Simulation summary

## orthorhombic RbBa2TaO5 (Immm, No. 71), (010) in-plane biaxial strain of -1.6%
GW (G0W0 from HSE06) results
computed E_gap: 5.2 eV

## orthorhombic Pb3CdSSe3 (Imm2, No. 44), (001) in-plane biaxial strain of -1%
rVV10 results
computed E_gap: 0.7 eV

## In4Sb3Bi (P-43m), +3% biaxial strain in the (001) plane
DFT-PBEsol results
computed E_gap: 0.0 eV

## tetragonal Ca2ScAg3 (P4/mmm, No. 123)
HSEsol results
computed E_gap: 0.0 eV

## orthorhombic Cs3TaTe2Po2 (Fmm2, No. 42)
DFT-HSE06 results
computed E_gap: 2.1 eV

## rhombohedral Sr2BiSbO6 (R-3, No. 148)
DFT-HSE06 results
computed E_gap: 3.3 eV

## rhombohedral Ga5P3As2 (R3m, No. 160)
r2SCANh results
computed E_gap: 2.1 eV
lab value: GaAs0.4P0.6 (alloy, F-43m): band gap 2.1 eV (300 K)

## Zr2VAl3 (R-3m), +2.4% uniaxial strain along [0001]
MS2 results
computed E_gap: 0.0 eV

## orthorhombic SmIrPt (Imma, No. 74), at the lattice parameters of LaIrPt
DFT-r2SCAN results
remark: doubtful: the cell isn't fully relaxed
computed E_gap: 0.0 eV

## Ti2MoAlN2 (Imm2), at 12 GPa
DFT-r2SCAN results
computed E_gap: 0.0 eV

## orthorhombic ScCdSn (Cmcm, No. 63)
DFT-PBEsol results
computed E_gap: 0.0 eV

## BeZnSe2 (Pna21)
B3LYP results
computed E_gap: 4.1 eV

## orthorhombic TaSi2C3 (Imm2, No. 44)
DFT-HSE06 results
computed E_gap: 0.0 eV

## BaCaZnBiAs (Cmc21)
DFT-r2SCAN results
computed E_gap: 0.3 eV

## aluminum arsenide, +4.5% [001]/[110] shear strain
DFT-HSE06 results
computed E_gap: 1.9 eV
lab value: unstrained AlAs (cubic, F-43m): band gap 2.16 eV (indirect)

## Mg2Hg2SSeTe2 (Cmm2), on the lattice of Cd2Hg2SSeTe2
DFT-HSE06 results
computed E_gap: 1.1 eV

## trigonal MgZn2SeTe2 (P3m1, No. 156)
DFT-HSE06 results
computed E_gap: 1.7 eV

## tetragonal GaAl2N3 (I4/mmm, No. 139), (001) in-plane biaxial strain of -1.6%
ωB97X results
computed E_gap: 9.0 eV
lab value: GaAl2N3 (alloy, P63mc): band gap 4.87 eV (film, optical transmittance and reflectance)

## tetragonal TiPt8 (I4/mmm, No. 139)
DFT-r2SCAN results
computed E_gap: 0.0 eV

## monoclinic CuZr2 (C2/m, No. 12)
DFT (LDA) results
computed E_gap: 0.0 eV
lab value: CuZr2 (I4/mmm): band gap 0 eV (a metal, no gap)

## tetragonal Ag2AlBS4 (I-4, No. 82), +1.5% biaxial strain parallel to (001), zero out-of-plane strain
DFT-r2SCAN results
computed E_gap: 2.4 eV

## rhombohedral Mg2SSe (R-3m, No. 166)
r2SCAN-L results
computed E_gap: 2.5 eV

## Sr2RuGa (R3m)
MS-PBEl results
computed E_gap: 0.0 eV

## MgCd3S4 (R3m), -3% biaxial strain in the (10-10) plane
DFT-HSE06 results
computed E_gap: 2.4 eV

## monoclinic Mg3VO4 (P2/c, No. 13), (100) in-plane biaxial strain of -1.2%
evGW0@r2SCAN results
computed E_gap: 3.5 eV

## Sr2CdAu (Amm2)
DFT-r2SCAN results
computed E_gap: 0.0 eV

## orthorhombic HgZn3SeTeS2 (Pmm2, No. 25)
RS-DDH results
computed E_gap: 1.0 eV

## monoclinic Au2Ga2SeS3 (Cm, No. 8)
DFT-PBEsol results
computed E_gap: 1.6 eV

## Te2O3F2 (P-1), +2% biaxial strain in the (001) plane, other dimensions held
r2SCAN+D3(BJ) results
computed E_gap: 3.9 eV

## tetragonal tin selenide (I4/m, No. 87)
DSH+SOC results
computed E_gap: 1.3 eV
lab value: SnSe (orthorhombic (GeS-type, Pnma)): band gap 0.99 eV (single crystal, 20 K, x-polarised optical absorption)

## Ta3Mo (Cmcm), on the lattice of V3Mo
DFT-HSE06 results
computed E_gap: 0.0 eV

## LiH2N (Cm)
HSE12 results
computed E_gap: 4.4 eV